Computed values

We ran PET-OMAD-S (machine-learned potential) on tetragonal Mg3CdS4 (P-4m2) and found that its atomic volume is 23 Å3/atom.
When A15 V3Pt (Pm-3n) (-0.75% uniaxial strain along [110]) is calculated with MEAM (force field), the atomic volume is 14 Å3/atom. Experiment gives unstrained V3Pt (Pm-3n) a volume of 13.95 Å³/atom (diffraction).
When rhombohedral CsAsS2 (R-3m) is calculated with hybrid DFT (HSE06), the atomic volume is 26 Å3/atom.
We ran DFT (PBEsol) on cubic ErMnFe4 (F-43m) and found that its atomic volume is 13 Å3/atom.
When trigonal Cd2B (P-3m1) is calculated with hybrid DFT (HSE06), the atomic volume is 16 Å3/atom.
We ran hybrid DFT (HSE06) on Sr2CdMoO6 (I4/m) and found that its atomic volume is 14 Å3/atom.
When orthorhombic TiMoSi4C6 (Pmm2) is calculated with r²SCAN-L, the atomic volume is 11 Å3/atom.
We ran optPBE-vdW on tetragonal MgCu4Zn2Ga (P4/mmm) and found that its atomic volume is 14 Å3/atom.
We ran MS-B86bl on zinc-blende BeO and found that its atomic volume is 7 Å3/atom. Measurements on BeO (P63mc) find a volume of 6.90 Å³/atom (diffraction).
We ran MACE-MPA-0 (machine-learned potential) on PbSi3CGe3 (Pmm2) and found that its atomic volume is 21 Å3/atom.
We ran r²SCAN+D3(BJ) on K2AuCuS2 (C2/m) and found that its atomic volume is 28 Å3/atom.
We ran SCAN0 on monoclinic LaAlTe2 (Pm) (-3.6% uniaxial strain parallel to [001]) and found that its atomic volume is 29 Å3/atom.
We ran rev-vdW-DF2 on LuTaO4 (P2/c) and found that its atomic volume is 12 Å3/atom. When it is measured, the volume is 11.92 Å³/atom (diffraction).
We ran rMS-RPBEl on RbNa2Sc3Se6 (Cm) and found that its atomic volume is 26 Å3/atom.
We ran WC on hexagonal KBC (P6_3/mmc) and found that its atomic volume is 11 Å3/atom.
When trigonal HfSn3SSe7 (P3m1) (+1.2% equibiaxial strain in (0001)) is calculated with rVV10, the atomic volume is 27 Å3/atom.
We ran DFT (PBEsol) on trigonal AlBN2 (P3m1) (at p = 4 GPa) and found that its atomic volume is 8 Å3/atom.
We ran DFT (PBEsol) on tetragonal LaFeC (P4/nmm) and found that its atomic volume is 17 Å3/atom.
When monoclinic BaRh2Zn (C2/m) is calculated with HISS, the atomic volume is 23 Å3/atom.
When TlPS2TeSe (P1) is calculated with DFT-LDA, the atomic volume is 26 Å3/atom.
When ZrFe5 (F-43m) is calculated with MACE-MPA-0 (machine-learned potential), the atomic volume is 14 Å3/atom.
When rhombohedral GaIn6P2As5 (R3m) is calculated with PET-OMat-S (machine-learned potential), the atomic volume is 28 Å3/atom.
We ran DFT (PBEsol) on β1-Ni3Si and found that its atomic volume is 10 Å3/atom.
When tetragonal CaRhSiN (P4/nmm) is calculated with DFT (r2SCAN), the atomic volume is 16 Å3/atom.